Computed values

[HSE06] Ni2Al (I4/mcm), at 8 GPa: volume = 11.4 Å³ per atom
[r2SCAN+D3(BJ)] NaScBi2O6 (R3), +3% biaxial strain in the (0001) plane: volume = 14.2 Å³ per atom
[PBEsol] SrZnC2O6 (R-3), -0.75% biaxial strain in the (10-10) plane: volume = 11.4 Å³ per atom
[PET-MAD-S 1.6 (machine-learned potential)] SnGa2MgN4 (Pmm2): volume = 12.7 Å³ per atom
[HISS] CrTaSiC3 (P3m1): volume = 12.0 Å³ per atom
[MS-B86bl] ordered HgSn0.5Ge0.5AsP (C2): volume = 25.6 Å³ per atom
[PET-OMat-S (machine-learned potential)] B2 MnNi, uniaxial strain ε = +0.8% along [110]: volume = 12.4 Å³ per atom [observed: unstrained MnNi (Pm-3m): volume = 13.23 Å³/atom (diffraction)]
[PBEsol] pseudocubic Si3P4 (P-43m), (110) plane strained biaxially by -0.75%: volume = 18.0 Å³ per atom
[LDA] AgF (P63/mmc), -2.4% biaxial strain in the (0001) plane (remark: doubtful: it relaxed to a cell whose proportions differ from the given one's by over 8%): volume = 12.4 Å³ per atom [observed: unstrained AgF (Fm-3m): volume = 14.89 Å³/atom (diffraction)]
[PBEsol] Lu2TiNbGe2 (P-4m2): volume = 19.4 Å³ per atom
[r2SCAN+SOC] Ti2NbCu (Fm-3m): volume = 15.5 Å³ per atom
[AM05] ZnHf4C2P (P-6m2): volume = 15.4 Å³ per atom
[r2SCAN-L] antiperovskite AlLu3C (Pm-3m): volume = 21.0 Å³ per atom
[PBEsol] MoTi5Sb2 (P-4m2): volume = 16.8 Å³ per atom
[r2SCAN] ordered GdMnSi2.5Ge0.5 (Amm2): volume = 16.8 Å³ per atom
[HSE06] ordered Ba0.5Sr0.5MoO4 (Pm), (100) plane strained biaxially by -1.6%: volume = 16.6 Å³ per atom